Simulation summary

We ran r²SCAN+rVV10 on ZnF2 [Pa-3] and found that its mean atomic volume is 10 Å^3/atom. In experiments on ZnF2 (P42/mnm), the volume is 11.56 Å³/atom (293 K, diffraction).

When As4 Cu3 Ru1 Sr2 [C222] is calculated with DFT (r2SCAN), the mean atomic volume is 20 Å^3/atom.

When Fe1 H1 In2 O5 [P-3m1] is calculated with r²SCAN+rVV10, the mean atomic volume is 11 Å^3/atom.

When Ca1 Eu1 O6 Ti2 [Cmmm] is calculated with DFT (r2SCAN), the mean atomic volume is 12 Å^3/atom.

We ran DFT (r2SCAN) on Ti2N [Pnma] and found that its mean atomic volume is 12 Å^3/atom. Measurements on Ti2N (I41/amd) find a volume of 12.58 Å³/atom (diffraction).

We ran DFT (r2SCAN) on ZrPtZn [P63/mmc] and found that its mean atomic volume is 17 Å^3/atom.

We ran HSEsol on Ba1 Cd1 P2 Sr1 [Cmc2<sub>1</sub>] and found that its mean atomic volume is 28 Å^3/atom.

When Mn3 O6 Re1 [P1] is calculated with r²SCAN+U, the mean atomic volume is 11 Å^3/atom.

We ran DFT (PBE) on Eu1 Gd2 S4 [I-42d] and found that its mean atomic volume is 22 Å^3/atom.

We ran DFT (r2SCAN) on Sb2 Ti3 Zn1 [P-4m2] and found that its mean atomic volume is 19 Å^3/atom.

We ran r²SCAN+U on Fe2 O5 Pb2 [P4mm] and found that its mean atomic volume is 14 Å^3/atom.

We ran DFT (PBE) on Ag1 Au2 I6 In1 [I-4] and found that its mean atomic volume is 60 Å^3/atom.

When Fe1 O3 V1 [P-1] is calculated with r²SCAN+U, the mean atomic volume is 11 Å^3/atom.

We ran DFT (PBE) on cesium chloride [I4/mmm] and found that its mean atomic volume is 68 Å^3/atom. In experiments on CsCl (Pm-3m), the volume is 35.04 Å³/atom (diffraction).

We ran DFT (PBE) on LiMgVO4 [Cmcm] and found that its mean atomic volume is 11 Å^3/atom. Experimentally, it has a volume of 10.80 Å³/atom (293 K, diffraction).

We ran DFT (r2SCAN) on Bi1 Pd1 [P6<sub>3</sub>/mmc] and found that its mean atomic volume is 23 Å^3/atom. Measurements on Bi1 Pd1 (Cmc21) find a volume of 20.90 Å³/atom (diffraction).

When Ba3 Fe2 O9 Ru1 [R-3m] is calculated with DFT (r2SCAN), the mean atomic volume is 13 Å^3/atom.

When Ce2 O13 U5 [C2] is calculated with r²SCAN+U, the mean atomic volume is 15 Å^3/atom.

When PtGeI6 [R3] is calculated with rev-vdW-DF2, the mean atomic volume is 35 Å^3/atom.

We ran HSEsol on chalcopyrite zinc germanium phosphide and found that its mean atomic volume is 20 Å^3/atom. In the lab, it shows a volume of 20.05 Å³/atom (diffraction).

When Co1 Cs1 O2 [C2/c] is calculated with DFT (r2SCAN), the mean atomic volume is 19 Å^3/atom.

When NiPt3 [P4/mmm] is calculated with DFT (PBEsol), the mean atomic volume is 14 Å^3/atom.

When ordered PtSn<sub>0.5</sub>Si<sub>0.5</sub> [P2<sub>1</sub>/m] is calculated with DFT (r2SCAN), the mean atomic volume is 18 Å^3/atom.

We ran DFT (r2SCAN) on FeMo2O4(SO4)2 [P-1] and found that its mean atomic volume is 15 Å^3/atom.

We ran r²SCAN+U on ferric oxide [Ima2] and found that its mean atomic volume is 11 Å^3/atom. Experiment gives Fe2O3 (R-3c) a volume of 10.06 Å³/atom (diffraction).

When Ba1 F3 Fr1 [Pnma] is calculated with hybrid DFT (HSE06), the mean atomic volume is 26 Å^3/atom.

We ran DFT (r2SCAN) on La2 Li3 N3 [R-3m] and found that its mean atomic volume is 13 Å^3/atom.

When C4 Pd1 Rb2 [P-3m1] is calculated with r²SCAN+rVV10, the mean atomic volume is 27 Å^3/atom.

We ran DFT (r2SCAN) on Cu1 Ga3 Nb2 [Cmcm] and found that its mean atomic volume is 15 Å^3/atom.

We ran r²SCAN+D4 on zirconium triiodide [Pmmn] and found that its mean atomic volume is 40 Å^3/atom. When ZrI3 (P63/mcm) is measured, the volume is 37.78 Å³/atom (diffraction).

When B1 Li1 Se2 [I-42d] is calculated with hybrid DFT (HSE06), the mean atomic volume is 18 Å^3/atom.

We ran DFT (r2SCAN) on KUOsO6 [P4/nmm] and found that its mean atomic volume is 14 Å^3/atom.